Crystal & Symmetry & Case & Theory & Remark & Result & measured \\
\hline
AgKO2 & Cmcm & - & evGW0@r2SCAN & - & calculated band gap 3.46 eV & - \\
RuUB4 & Cmmm & - & SevenNet-l3i5 (machine-learned potential) & - & volume 10.1 Å³/atom & - \\
TeSe & P1 & [100] axis strained uniaxially by -1% & HSE06+D3 & - & calculated band gap 1.37 eV & unstrained Se0.5Te0.5 (alloy, P3121): optical gap = 0.75 eV (approximate, nominal composition, optical absorption) \\
n-decane (C10H22) & - & - & HSE06+D3(BJ) & - & volume 7.6 Å³/atom & volume = 7.93 Å³/atom (150 K, diffraction) \\
SnZn2Se4 & I-4 & - & mBJ & - & calculated band gap 1.68 eV & - \\
Ga2CuRh4Mn & P4/mmm & - & PET-OMat-S (machine-learned potential) & - & lowest optical phonon at the zone centre (negative if imaginary) 85.35 cm⁻¹ & - \\
IrPTe & Pmn21 & - & HSE06 & - & calculated smallest direct gap 1.843 eV & - \\
Ni2RhCr & F222 & +2.4% (001) biaxial strain & PBEsol & doubtful: it relaxed to a cell whose proportions differ from the given one's by over 8% & volume 11.7 Å³/atom & - \\
Au3Ta & Pmmn & - & r²SCAN & - & bulk modulus 194 GPa & - \\
LiNaCs4B2P4 & Cm & - & PBEsol & - & electron effective mass 0.51 m_e & - \\
chalcopyrite AgGaS2 & I-42d & +3% uniaxial strain along [100] & HSEsol & - & calculated band gap 2.13 eV & unstrained AgGaS2 (I-42d): band gap = 2.73 eV \\
SnMgSe2 & P-6m2 & - & PBEsol & - & density of states within about 0.2 eV of the Fermi level 0.051 states/eV per atom; shear modulus (Hill average) 9.89 GPa; Young's modulus (Hill average) 27.64 GPa; elastic constant C11 60.04 GPa; elastic constant C12 57.59 GPa; elastic constant C13 14.64 GPa & - \\
VZrSe4 & P2/m & - & OFR2 & doubtful: it includes the strain energy of another functional's geometry & formation energy -1.07 eV/atom & - \\
Ag5Cu & Cmmm & - & SG4 & - & density of states within about 0.2 eV of the Fermi level 0.293 states/eV per atom & - \\
Mo3SSe5 & Cm & - & r2SCAN+D3(BJ) & - & volume 20.0 Å³/atom & - \\
PdRu6Sn4 & P3m1 & at 9 GPa & r²SCAN & - & magnetic moment 0.31 μB/atom & - \\
CsZnAs3O6 & R3 & - & LDA & doubtful & hole mass (harmonic mean over directions) 1.330 m_e & - \\
Sn6Ni3CoY & Cm & -1% (001) biaxial strain & MACE-MPA-0 (machine-learned potential) & - & energy relative to the unstrained cell 1.551 meV/atom; mean in-plane stress, positive in tension -1.286 GPa & - \\
cubic perovskite rubidium lead trichloride & Pm-3m & - & MACE-MPA-0 (machine-learned potential) & - & formation energy -1.59 eV/atom & - \\
Zn4SSe2Te & Pmm2 & - & PBEsol & doubtful: the k-mesh, or the interpolation on it, may be too coarse & static dielectric constant 10.7 & - \\
Au2PBi & I-42d & - & r²SCAN & - & volume 23.9 Å³/atom & - \\
Pd2TeSe6 & P-31m & - & r²SCAN & doubtful & density of states within about 0.2 eV of the Fermi level 0.401 states/eV per atom & - \\
Pd4PtFe3 & Pmmm & at the lattice parameters of Fe3PtNi4 & AM05 & - & density of states within about 0.2 eV of the Fermi level 0.804 states/eV per atom; spin polarisation near the Fermi level -35.89 %; largest spin moment on one atom 2.825 μB & - \\
Sb8Se9 & R-3m & -1% (0001) biaxial strain & rev-vdW-DF2 & - & volume 27.3 Å³/atom & - \\
CrPd3Au & C2/c & spins ferromagnetic & r²SCAN & - & magnetic moment 0.76 μB/atom & - \\
SrRaSTe & R3m & at the lattice parameters of BaSrSTe & PBEsol & - & hole mass (harmonic mean over directions) 0.434 m_e; shear modulus (Hill average) 23.66 GPa; Young's modulus (Hill average) 60.77 GPa; elastic constant C11 74.45 GPa; elastic constant C12 27.17 GPa & - \\
ordered Sn0.5Si0.5N & Ima2 & 5 GPa & TASK & - & calculated band gap 0.97 eV & - \\
ZnCdMg2Te4 & I-42m & +2% equibiaxial strain in (001), other strain components zero & PBEsol & - & electron effective mass 0.12 m_e & - \\
TaGe & F-43m & - & r²SCAN & - & density of states within about 0.2 eV of the Fermi level 0.693 states/eV per atom; mean Fermi velocity 4.332 10⁵ m/s & - \\
dirubidium hexafluoromanganate & P63mc & FM ordering & r²SCAN & - & largest spin moment on one atom 2.781 μB & - \\
AlCuNi2 & P2/m & - & r²SCAN & - & density of states within about 0.2 eV of the Fermi level 0.672 states/eV per atom & - \\
PtCo3Fe & P21/m & +1.5% (001) biaxial strain & PBEsol & - & volume 11.8 Å³/atom & - \\